VHfTaC3 (space group P3m1, No. 156), (0001) plane strained biaxially by +1%; PET-OMAD-S (machine-learned potential); volume 10.7 Å³/atom
Rh (space group Fm-3m, No. 225); GFN1-xTB (tight binding); volume 14.2 Å³/atom; vs measured: volume = 13.75 Å³/atom (diffraction)
zinc-blende GaN, under an applied pressure of 4 GPa; PBEsol; volume 11.1 Å³/atom; vs measured: GaN (P63mc) at ambient pressure: volume = 11.52 Å³/atom (diffraction)
Ta2O5 (space group Pmmn, No. 59); MACE-MPA-0 (machine-learned potential); volume 14.2 Å³/atom; vs measured: Ta2O5 (Pmmm): volume = 12.73 Å³/atom (diffraction)
TiTaO4 (space group P-4m2, No. 115); PBE; volume 10.5 Å³/atom
MgCu3O4 (space group P-43m, No. 215); CHGNet 0.3.0 (machine-learned potential); volume 11.8 Å³/atom
Ag3AuI4 (space group P3m1, No. 156), (0001) plane strained biaxially by -0.5%; GFN1-xTB (tight binding) (remark: doubtful: it relaxed to a cell whose proportions differ from the given one's by over 8%); volume 33.3 Å³/atom
InGa3N3As (space group P3m1), +1.2% uniaxial strain along [0001]; GFN1-xTB (tight binding); volume 16.4 Å³/atom
Sc2InGaSe6 (space group R3, No. 146), (0001) plane strained biaxially by +2%; PBEsol; volume 24.0 Å³/atom
MnCoF4 (space group Cmm2, No. 35), uniaxially strained by -1.6% along [010]; MACE-MPA-0 (machine-learned potential); volume 13.2 Å³/atom
Sc3Ni4Ge2Si2 (space group Immm); PBE; volume 14.7 Å³/atom
Ga4P3Sb (space group Amm2, No. 38), uniaxially strained by +0.5% along [100]; RPBE; volume 24.2 Å³/atom
InGa5As6 (space group Pmm2, No. 25); PBEsol; volume 23.5 Å³/atom
Cd3Al2O6 (space group R3m, No. 160); SevenNet-0 (machine-learned potential); volume 13.0 Å³/atom
In3GaN4 (space group P-43m, No. 215); r²SCAN+rVV10; volume 14.4 Å³/atom
YCoSn (space group Pnma); PBE; volume 20.4 Å³/atom
CdMgC2S6 (space group R-3, No. 148), (0001) plane strained biaxially by -0.5%; PET-MAD-S 1.6 (machine-learned potential); volume 19.3 Å³/atom
Co3Fe (space group Pm-3m); LDA; volume 10.1 Å³/atom
Pt4GeSi3 (space group Pm, No. 6), uniaxially strained by +2.4% along [100]; PBEsol; volume 15.3 Å³/atom
h-WO3 (space group P6/mmm, No. 191), under an applied pressure of 10 GPa; SevenNet-0 (machine-learned potential); volume 14.8 Å³/atom; vs measured: WO3 (P6/mmm) at ambient pressure: volume = 14.99 Å³/atom (diffraction)
CdSc2S4 (space group I-4, No. 82); SevenNet-l3i5 (machine-learned potential); volume 28.1 Å³/atom
Ta3Ge2Si (space group P-3m1, No. 164); LDA; volume 16.9 Å³/atom
WMo3O8 (space group Cmmm); PBE; volume 11.2 Å³/atom
CsCl-type LuIr; PET-OMAD-S (machine-learned potential); volume 18.3 Å³/atom; vs measured: volume = 18.46 Å³/atom (diffraction)